Simulation summary

Sn2Pb2Se3Te (space group P4/mmm)
functional: r2SCAN
volume: 30 Å³/atom

indium gallium aluminum arsenide In2Ga2AlAs5 (space group Cm), +1% [001] uniaxial strain
functional: r2SCAN
lattice constant a: 21.47 Å
cell length b: 4.113 Å
c-axis lattice parameter: 5.892 Å
crystallographic density D_x: 5.114 g/cm^3
average nearest-neighbor distance ⟨d_NN⟩: 2.490 Å
min. In–1NN distance: 2.608 Å

Y4Sb2S3 (space group P-43m)
functional: PBE
volume: 34 Å³/atom

yttrium scandium nitride YSc6N7 (space group C2/m), under biaxial strain of +2% in the (010) plane, other dimensions fixed
functional: PBE
strain energy: 13.47 meV per atom
⟨σ_∥⟩ (tension positive): 8.605 GPa

TaNbSb2O10 (space group Pm), (100) biaxial strain, ε = -0.75%
functional: PET-OMAD-S (machine-learned potential)
strain energy: 1.931 meV per atom
⟨σ_∥⟩ (tension positive): -2.853 GPa

TaAl (space group Cmmm)
functional: PBE
volume: 17 Å³/atom

cesium copper scandium chloride Cs2CuScCl6 (space group P-3m1), (11-20) biaxial strain, ε = -0.5%
functional: PBEsol
volume: 27 Å³/atom

lutetium gold germanide LuAuGe (space group P63mc), +0.5% [0001] uniaxial strain
functional: PBE
lattice constant a: 4.443 Å
c-axis lattice parameter: 7.206 Å
crystallographic density D_x: 11.98 g/cm^3
average nearest-neighbor distance ⟨d_NN⟩: 2.751 Å
min. Lu–1NN distance: 2.947 Å
maximum distance from Lu to its first-shell neighbors: 3.603 Å
experimental value: unstrained LuAuGe (P63mc): a = 4.378, c = 7.114 Å (X-ray diffraction)

B2 PdCu (space group Pm-3m), at 3 GPa
functional: revPBE
avg. Fermi velocity v_F: 3.882 10⁵ m/s

Cr3ZrCN3 (space group P3m1)
functional: PBEsol
net spin moment: 0.1 Bohr magnetons per atom

CuInF4 (space group R-3m)
functional: LDA
net spin moment: 0.0 Bohr magnetons per atom

LaGdO3 (space group P3m1)
functional: PBE
formation energy per atom: -3.4 eV/atom

C15 ScIr2 (space group Fd-3m), +1.6% biaxial strain in the (110) plane, other dimensions held
functional: PBE
N(E) within ~0.2 eV of E_F: 0.700 states/eV per atom
strain energy: 12.88 meV per atom
⟨σ_∥⟩ (tension positive): 7.432 GPa

SiO2 (space group Fd-3m), -1% biaxial strain in the (110) plane
functional: PBE
strain energy: 2.908 meV per atom
⟨σ_∥⟩ (tension positive): -2.520 GPa

Si4SSe7 (space group C2)
functional: SevenNet-l3i5 (machine-learned potential)
volume: 27 Å³/atom

rock-salt TiN
functional: RPBE
N(E) within ~0.2 eV of E_F: 0.442 states/eV per atom
avg. Fermi velocity v_F: 6.799 10⁵ m/s